r2SCAN predicts that RbLiPt in P6_3/mmc has a magnetic moment of 0.00 Bohr magnetons per atom. r²SCAN+rVV10 predicts that Si2Te3 in C2/m has a magnetic moment of 0.00 Bohr magnetons per atom. r²SCAN+U predicts that MnF4 in I41md has a magnetic moment of 0.60 Bohr magnetons per atom. r2SCAN gives BaV2F6 in P6_3/mcm a magnetic moment of 0.00 Bohr magnetons per atom. r²SCAN+rVV10 predicts that NbO2Cl in P2_1/m has a magnetic moment of 0.00 Bohr magnetons per atom. PBE predicts that CeCuSi in P6_3/mmc has a magnetic moment of 0.32 Bohr magnetons per atom. When CeCuSi (P63/mmc) is measured, the saturation moment per atom is 0.4 μB (powder, 4.2 K, magnetization to 35 T extrapolated to zero field). r2SCAN gives LiLaBi2 in P4/nmm a magnetic moment of 0.00 Bohr magnetons per atom. r2SCAN gives Pd2CuSn in P4/mmm a magnetic moment of 0.00 Bohr magnetons per atom.